Compound & Space group & System & Functional & Remark & Result & experiment \\
\hline
MgAl$_{2}$GeN$_{4}$ & Pmn2$_{1}$ & - & r2SCAN & - & atomic volume 11 Å3/atom & - \\
W$_{31}$Ru & Fm$\bar{3}$m & - & r2SCAN & - & ρ 18.99 g/cc; energy above the convex hull of competing phases 30 meV per atom; crystal binding energy relative to isolated atoms 7.89 eV per atom; N(E$_{F}$) 0.52 per eV per atom & - \\
Ni$_{2}$ScSbO$_{6}$ & R3 & - & r2SCAN+U+rVV10 & - & bulk modulus B 196 GPa & - \\
Al$_{2}$Te$_{3}$ & R$\bar{3}$c & wavelength: 1000 & HSE06 with independent particles & - & electronic dielectric constant ε$_{∞}$ (HSE06, IPA) 11.74 & - \\
3R-AgInO$_{2}$ & - & - & HSE06 & - & formation energy from the elements -1.1 eV per atom & - \\
HoGaO$_{3}$ & Pnma & - & PBEsol & 4f levels left out & calculated band-gap energy 4.0 eV & - \\
hexagonal PrAg2Zn3 & No. 191 & - & r2SCAN & 4f moments left out & magnetization M 0.0 Bohr magnetons per atom & - \\
VMoC & P3m1 & - & PBEsol & - & shear modulus 154 GPa; Young's modulus 387 GPa & - \\
TiTe$_{3}$ & P2$_{1}$/m & - & r2SCAN+rVV10 & - & interlayer slip barrier per unit area 2.28 meV/Å²; energy barrier for interlayer sliding at the more resistant gap if two exist 2.28 meV/Å² & - \\
ordered Ga$_{0.25}$Al$_{1.75}$O$_{3}$(12$\bar{3}$2) & R$\bar{3}$ & - & r2SCAN & - & surface formation energy 1.9 J m⁻² & - \\
SrSn$_{2}$As$_{2}$ & R$\bar{3}$m & - & r2SCAN+rVV10 & - & calculated band-gap energy 0.0 eV & - \\
Ti$_{4}$CuN$_{2}$ & R$\bar{3}$m & - & r2SCAN & the magnetic order is undecided & largest atomic magnetic moment 0.24 μ_B; saturation magnetic polarisation J$_{s}$ 0.11 T; unsigned degree of spin polarisation at E$_{F}$ 24 %; energy of the lowest non-ferromagnetic order relative to the ferromagnetic state 0.0 meV per magnetic atom & - \\
As$_{2}$Te$_{2}$S & R$\bar{3}$m & - & r2SCAN & - & electronic contribution to the dielectric constant from r2SCAN 36.55 & - \\
skutterudite Rh$_{2}$Ge$_{3}$S$_{3}$(10$\bar{1}$1) & - & - & r2SCAN & - & E$_{vac}$ − E$_{VBM}$ 4.9 eV & - \\
palmierite-type Pb$_{3}$V$_{2}$O$_{8}$ & - & - & r2SCAN & - & atomic volume 15 Å3/atom & volume 16.27 Å³/atom (diffraction) \\
Ba8Sr8Ti15GeO48 & I4mm & (112) surface & r2SCAN & - & surface formation energy 1.5 J m⁻² & - \\